DFT-PBE predicts that tetragonal AlLa2O6Sc (space group P4/mmm, no. 123) (at 4 GPa) has a computed band gap of 3.03 eV.
GFN1-xTB (tight binding) gives trigonal AlGa4InN6 (space group P3m1, no. 156) (remark: without LO-TO splitting) a highest zone-center phonon of 518 cm-1.
DFT-r2SCAN predicts that BiTlCo2O6 (space group P4mm) has a largest spin moment on one atom of 2.840 μB.
DFT-PBE predicts that a 2D sheet of SSeSn (remark: doubtful) has an electron affinity of 5.67 eV.
DFT-PBEsol predicts that Fe2CoNi (space group P4/mmm) has a formation energy of 0.04 eV/atom.
PBE+D3 gives trigonal Te (space group P3121) (at 2 GPa) a lowest optical phonon at the zone centre (negative if imaginary) of 77.96 cm⁻¹.
DFT-r2SCAN predicts that orthorhombic CsFeO4Zr (space group Imm2, no. 44) has a magnetic moment of 0.00 μB/atom.
DFT-PBE predicts that a 2D sheet of SSeZr (remark: doubtful) has an ionization potential of 5.83 eV.
DFT (LDA) predicts that wurtzite copper monochloride (space group P6_3mc, no. 186) (-1.5% biaxial strain in the (0001) plane) has a lowest optical phonon at the zone centre (negative if imaginary) of 34.57 cm⁻¹.
GW (G0W0 from PBE) predicts that cubic perovskite strontium zirconium trioxide has a computed band gap of 4.88 eV.
DFT-PBE predicts that HfTiW2Si4 (space group Pmm2) has a volume of 15.7 Å³/atom.
DFT-PBEsol predicts that cubic Au3NbSe4 (space group P-43m, no. 215) has an elastic constant C44 of 11.26 GPa.
WC gives tetragonal FeMnNi6 (space group P4/mmm, no. 123) (at 5 GPa) a magnetic moment of 1.17 μB/atom.
DFT-HSE06 gives orthorhombic Ge7Si (space group Amm2, no. 38) a computed smallest direct gap of 0.860 eV.
Experimentally, AlMn2V (Fm-3m) has an ordered moment of 1.5 μB (for Mn, give or take 0.3, by neutron diffraction). DFT-PBE predicts that tetragonal AlMn2V (space group P4_2/mmc, no. 131) (remark: doubtful) has a density of states within about 0.4 eV of the Fermi level of 0.740 states/eV per atom, a largest spin moment on one atom of 1.381 μB and an energy relative to the Fm-3m order of 36.52 meV/atom.
PBE+U gives monoclinic BiO8VZn4 (space group C2/m, no. 12) a lattice constant a of 10.83 Å, a lattice constant b of 6.127 Å, a lattice constant c of 6.380 Å and a β of the conventional cell of 126.0 °.
PBE+D3(BJ) predicts that TaReSe4 (space group P-6m2) has a volume of 20.3 Å³/atom.
PBE+U predicts that cubic Co3LiO12Pt4 (space group Im-3, no. 204) has a formation energy of -1.09 eV/atom.
DFT-PBEsol gives hexagonal GeSi (space group P6_3mc, no. 186) (-3% biaxial strain in the (11-20) plane) a strain normal to the (11-20) plane of 1.953 %.
PBE+U predicts that orthorhombic KO9V4 (space group Pmn2_1, no. 31) has a volume of 12.6 Å³/atom.
SevenNet-0 (machine-learned potential) gives rhombohedral AlNb3Ru8 (space group R3m, no. 160) a formation energy of -0.06 eV/atom.
DFT-PBEsol gives a 2D sheet of MnPTe3 a magnetic moment of 0.33 μB/atom.
SevenNet-0 (machine-learned potential) predicts that hexagonal WS3 (tungsten(VI) sulfide) (space group P6/mmm, no. 191) (at 1 GPa) has a volume of 26.9 Å³/atom.
DFT-PBE predicts that Ga4NAs3 (space group Cmmm) (at 8 GPa) has a density of states within about 0.2 eV of the Fermi level of 0.357 states/eV per atom.